According to GGA-PBEsol, YIn3Si2 [P6/mmm] has a V/N of 23.0 Å^3/atom.
According to PBEsol+SOC, a 2D sheet of TiSeTe (remark: doubtful) has a work function of 4.91 eV.
According to PW91, cubic Sc3Zn [Pm-3m, No. 221] has a calculated bandgap of 0.00 eV.
At the PET-OMAD-S (machine-learned potential) level, trigonal HgZn3S2Te2 [P3m1, No. 156] ((0001) plane strained biaxially by -1.5%, remaining dimensions unchanged) shows a total energy per atom referenced to zero strain of 4.111 meV/atom and a mean in-plane stress (negative in compression) of -1.832 GPa.
According to r²SCAN, zinc blende manganese antimonide has a net magnetization of 2.00 μB/atom. When MnSb (P63/mmc) is measured, the saturation moment per atom is 1.75 μB.
According to LDA, orthorhombic RuCo3Si8 [Cmmm, No. 65] has a density of states within about 0.4 eV of the Fermi energy of 0.384 states/eV per atom.
At the PET-OMat-S (machine-learned potential) level, trigonal PbCdSeTe [P3m1, No. 156] shows an incompressibility of 32 GPa.
At the GGA-PBE level, trigonal Al2AsP [P3m1, No. 156] (biaxial ε∥ = +3%, (10-10) plane) shows an εs of 11.5.
At the GGA-PBEsol level, RuRhCo2 [P3m1] shows an ωp ∥ c of 5.681 eV, a ⟨ρλ⟩ (orientational average) of 5.712 10⁻¹⁶ Ω m², a basal-plane resistivity scaling figure of merit (ρ0λ) of 5.483 10⁻¹⁶ Ω m² and a product of resistivity and electron mean free path along the c direction of 6.232 10⁻¹⁶ Ω m².
At the GGA-PBEsol level, a sheet of PbO (+2% uniaxial strain along a shortest lattice vector) shows an ionization potential (IP) of 4.88 eV.
According to GGA-PBE, MgMnSe2 [P-3m1] (remark: not the ground state) has a frequency of the lowest Γ-point optical mode (negative values denote imaginary frequencies) of 93.48 1/cm.
At the GGA-PBE level, orthorhombic PtRu2GaAl2 [Cmmm, No. 65] shows a formation energy per atom of -0.72 eV/atom.
At the TPSS level, tetragonal Pb2ZnTe3 [I4/mmm, No. 139] (remark: doubtful: it includes the strain energy of another functional's geometry) shows a formation energy per atom of -0.26 eV/atom.
According to GGA-PBEsol, half-Heusler yttrium platinum bismuthide has a V/N of 24.5 Å^3/atom.
At the LDA level, orthorhombic W3MoSe6Te2 [Pmm2, No. 25] shows a reciprocal of the direction-averaged inverse hole effective mass of 0.983 m₀.
According to GGA-PBEsol, Mg3As2 [Pn-3m] (+1.6% biaxial strain in the (001) plane) has a frequency of the lowest Γ-point optical mode (negative values denote imaginary frequencies) of -46.95 1/cm.
According to PET-OMAD-S (machine-learned potential), hexagonal MoPb2 [P6_222, No. 180] has an incompressibility of 101 GPa.
According to GGA-PBE, FeCoNi2B2 [Fmm2] has a net magnetization of 0.53 μB/atom.
According to MACE-MPA-0 (machine-learned potential), hexagonal Fe2Si (diiron silicide) [P6_3/mmc, No. 194] (external pressure of 1.5 GPa) has a V/N of 11.1 Å^3/atom.
According to SevenNet-l3i5 (machine-learned potential), rhombohedral BiMnO3 (bismuth manganite) [R3c, No. 161] has a V/N of 12.8 Å^3/atom.
According to LDA, rhombohedral AuGaOTe [R3m, No. 160] (external pressure of 2 GPa) has a density of states within about 0.2 eV of the Fermi energy of 0.275 states/eV per atom.
At the PBE+D3(BJ) level, a 2D sheet of SnGeSeTe (+1.6% in-plane uniaxial strain perpendicular to the shortest lattice vector, other dimensions fixed) (remark: doubtful) shows a conduction band minimum below the vacuum level of 3.48 eV.
At the PBEsol+U level, cubic BaSrMnWO6 [F-43m, No. 216] (external pressure of 8 GPa) shows a calculated bandgap of 0.00 eV.
At the GGA-PBEsol level, SnCdSeTe [R3m] shows a V/N of 26.6 Å^3/atom.
According to GGA-PBEsol, rhombohedral Ti2CN [R-3m, No. 166] (external pressure of 7.5 GPa) has a unit-cell parameter a of 2.978 Å, a unit-cell parameter c of 14.61 Å, a crystallographic density Dx of 5.406 g/cm^3, a mean distance to the closest neighbouring atom of 2.105 Å, a min. Ti–1NN distance of 2.104 Å and a longest Ti bond length in the first coordination shell of 2.110 Å.
According to PET-MAD-S 1.6 (machine-learned potential), hexagonal ZrNiAl [P-62m, No. 189] (biaxial ε∥ = -4.5%, (0001) plane) has a total energy per atom referenced to zero strain of 4.972 meV/atom and a mean in-plane stress (negative in compression) of -1.355 GPa.
According to GGA-PBEsol, orthorhombic Cu3Mn [Pmmm, No. 47] (remark: not the ground state) has a net magnetization of 0.90 μB/atom.
According to EAM (force field), Ni [Im-3m] (remark: doubtful: the cell is unstable against strain in DFT) has a stiffness matrix element C11 of 45.85 GPa, a stiffness matrix element C12 of 114.0 GPa and a stiffness matrix element C44 of 91.97 GPa.
According to HSE06@PBE, tetragonal SnCdO2 [P4mm, No. 99] has a calculated bandgap of 1.17 eV.
At the GGA-PBE level, Mg3CdZn2Te6 [P3m1] (remark: doubtful: it includes the strain energy of another functional's geometry) shows a formation energy per atom of -0.65 eV/atom.
According to GFN1-xTB (tight binding), orthorhombic Al3P2As [Pmm2, No. 25] ([001]–[100] shear strain: +3.6%) has a frequency of the lowest Γ-point optical mode (negative values denote imaginary frequencies) of 63.09 1/cm.
According to WC, MgZn4O5 [I-4m2] has a calculated bandgap of 1.16 eV. As measured, Zn0.8Mg0.2O (alloy, wurtzite, P63mc) has an optical gap of 3.75 eV (film, 300 K, nominal composition, Mg fraction 0.1725 by EDX, Tauc plot of absorption).